DFT results

Within mBEEF, Cu₃Au in P6₃/mmc is found to have a D(E) averaged from about 0.2 eV below to about 0.2 eV above E_F of 0.308 states/eV per atom.

Within vdW-DF3-opt2, Rb2AuBr in Fm-3m (on the lattice of Cs2AuBr) is found to have a wavenumber of the lowest-lying optical phonon at the Brillouin zone centre (negative if imaginary) of 47.01 cm⁻¹.

Within PBEsol, In₄NSbPAs in Cm is found to have a wavenumber of the lowest-lying optical phonon at the Brillouin zone centre (negative if imaginary) of 36.92 cm⁻¹.

SnNa₂H₆ in Fm3̄m was studied in PET-OMat-S (machine-learned potential), where its bulk elastic modulus equals 20 GPa.

Experiment gives Cs2KYCl6 (Fm-3m) a = 11.128 Å (elpasolite (cubic K2NaAlF6 type), powder X-ray diffraction). Within r2SCAN, Cs2KYCl6 in Fm-3m is found to have a density ρ of 2.877 g cm⁻³, an average distance from each atom to its closest neighbor of 2.926 Å, a cell parameter a of 11.19 Å and a mean distance d_avg of the 6 nearest atoms from the Y site of 2.625 Å.

PtCaCN in P4/nmm was studied in SCAN, where its cell volume per atom equals 12.9 A^3/atom.

Within LDA, GaYCaSi in Amm2 is found to have a D(E) averaged from about 0.2 eV below to about 0.2 eV above E_F of 0.646 states/eV per atom.

Within optB86b-vdW, 3R-molybdenum diselenide (uniaxially strained by +0.5% along [11̄00]) is found to have a cell volume per atom of 20.5 A^3/atom.

Within optB86b-vdW, GaPtRhHf in I4̄m2 is found to have a cell volume per atom of 15.7 A^3/atom.

Within PET-OMat-S (machine-learned potential), In4AlAs2NSb2 in Cm is found to have a max. Γ phonon freq. (computed cell) of 427.8 cm⁻¹.

ScTeBr in C2/m was studied in LDA, where its formation energy per atom equals -1.45 eV/atom.

Mn₆SiGe₂ in P6̄2m was studied in PBEsol, where its elastic constant C13 equals 105.1 GPa, its elastic constant C33 equals 98.70 GPa, its elastic constant C44 equals 97.05 GPa, its largest single-site spin moment (m_max) equals 2.933 Bohr magnetons, its ν (Hill average) equals 0.291 and its longitudinal wave velocity of the polycrystalline aggregate equals 5.127 km/s.

Within MACE-MPA-0+D3(BJ) (machine-learned potential), Zn₄CdS₂Te₃ in R3m (ε_biax = -0.8% in the (101̄0) plane) (remark: without LO-TO splitting) is found to have a highest Γ-point phonon frequency of 302 cm⁻¹.

Within r2SCAN, CdAt₃ in C2 (remark: without LO-TO splitting) is found to have a highest Γ-point phonon frequency of 135 cm⁻¹.

In experiments on CoTa4Si (P4/mcc), the Debye temperature is 346 K (polycrystal, calorimetric, heat capacity at 0.6-10 K). Within PET-OMat-S (machine-learned potential), CoTa₄Si in I422 is found to have an elastic constant C44 of 89.73 GPa, a ν (Hill average) of 0.315, a longitudinal wave velocity of the polycrystalline aggregate of 4.803 km/s, a polycrystalline shear wave velocity of 2.497 km/s and a Debye temperature derived from elastic moduli of 330.8 K.

SnPb₄Se₂Te₃ in R3m was studied in HISS, where its cell volume per atom equals 31.9 A^3/atom.

Within r2SCAN, barium metatantalate in Pbam is found to have a formation energy per atom of -3.28 eV/atom.

Al₃GaZn₂O₈ in R3̄m (ε_biax = -1.2% in the (0001) plane) was studied in B3PW91, where its calculated lowest direct bandgap equals 5.889 eV.

ScAl2 in P63/mmc was studied in r2SCAN, where its cell volume per atom equals 18.0 A^3/atom.

Within MACE-MPA-0 (machine-learned potential), Ir₂Ti in Cmmm is found to have a cell volume per atom of 14.8 A^3/atom.

Within r2SCAN, Al₃RhIr₂ in Cmmm (ε_biax = +2% in the (001) plane) is found to have a longest Ir–X distance (X = first-shell neighbor) of 2.618 Å and a perpendicular strain ε_⊥ along the (001) normal of -1.548 %.

In the lab, MgSO4 (orthorhombic) shows a formation enthalpy of -1278.2 kJ/mol (298 K). Within HSE06, magnesium sulfate in Pmn2₁ (remark: doubtful: it includes the strain energy of another functional's geometry) is found to have a formation energy per atom of -2.08 eV/atom.

Zn₂CdSe₂Te in P3m1 was studied in PBEsol+D3(BJ) (remark: doubtful: it includes the strain energy of another functional's geometry), where its formation energy per atom equals -0.40 eV/atom.

Within r2SCAN+D3(BJ), B2 rhodium aluminide in Pm3̄m is found to have a calculated bandgap of 0.00 eV.